| Compound | Space group | System | Functional | Remark | Result | measured |
|---|---|---|---|---|---|---|
| MgTa2O6 | Pbcn, no. 60 | - | hybrid DFT (HSE06) | - | calculated smallest direct band-gap energy E_g,dir 5.89 eV | MgTa2O6 (P42/mnm): optical gap = 4.28 eV (at an unstated temperature, from the absorption edge in transmission, on a single crystal) |
| (0001)-oriented NdBe2BN3H surface | P-62c, no. 190 | another cut | DFT (r2SCAN) | may be polar | surface energy 1.71 J/m^2 | - |
| FeSb8(BF4)7F36 | Cm, no. 8 | - | r2SCAN+rVV10 | the magnetic order is undecided | site magnetic moment (max.) 3.72 μB; μ_0M 0.06 T; lowest energy among non-FM spin configurations, referenced to FM 0.0 meV per magnetic atom | - |
| Mn5RuN2 | Cmmm | - | DFT (r2SCAN) | the magnetic order is undecided | magnetic moment 0.47 μB/atom | - |
| LiMg7Hg7TcSe8S8 | Pm, no. 6 | - | r2SCAN+rVV10 | - | bulk modulus K 51 GPa | - |
| (210)-oriented B20 RhSi surface | P2_13, no. 198 | - | DFT (r2SCAN) | - | surface energy 1.74 J/m^2 | - |
| KBa5Sc4Sn4 | P4/mmm, no. 123 | - | r2SCAN+rVV10 | - | average surface energy γ_avg of the Wulff particle 0.44 J/m^2; area fraction of the dominant facet family in the Wulff shape 56 %; flatness of the Wulff polyhedron 2.66; elongation of the equilibrium crystal habit 1; sphericity of the Wulff shape 0.78; ΔE_f (5 nm particle) -0.433 eV atom⁻¹ | - |
| Y2BiN | P4/nmm, no. 129 | - | DFT (r2SCAN) | - | magnetic moment 0.00 μB/atom | - |
| AgCu2O4 | C2/m, no. 12 | - | DFT (r2SCAN) | - | site magnetic moment (max.) 0.42 μB; μ_0M 0.00 T; absolute DOS spin polarization at E_F 0.00 %; lowest energy among non-FM spin configurations, referenced to FM -9 meV per magnetic atom | - |
| ZnZrN2 | Pna21 | no spin | hybrid DFT (HSE06) | - | enthalpy of formation -0.96 eV atom⁻¹ | - |
| K3TlTiO2F4 | I4mm, no. 107 | - | DFT (r2SCAN) | - | r2SCAN high-frequency relative permittivity 3.36 | - |
| BiO(AsO4) | C2/c, no. 15 | (110) surface plane | r2SCAN+rVV10 | - | VBM depth below vacuum (semi-local functional) 10.30 eV; semilocal EA 8.84 eV | - |
| pyrite-type CoPS | - | - | hybrid DFT (HSE06) | - | calculated smallest direct band-gap energy E_g,dir 2.46 eV | - |
| PdInSn | F-43m, no. 216 | - | DFT (r2SCAN) | - | V/N 22.1 Å^3/atom | - |
| Ni2Ge | P2_1/m, no. 11 | - | DFT-PBEsol | - | shear elastic modulus 60 GPa; elastic modulus (E) 161 GPa | - |
| SrRh4Si3 | P4/mmm, no. 123 | - | DFT (r2SCAN) | - | V/N 16.7 Å^3/atom | - |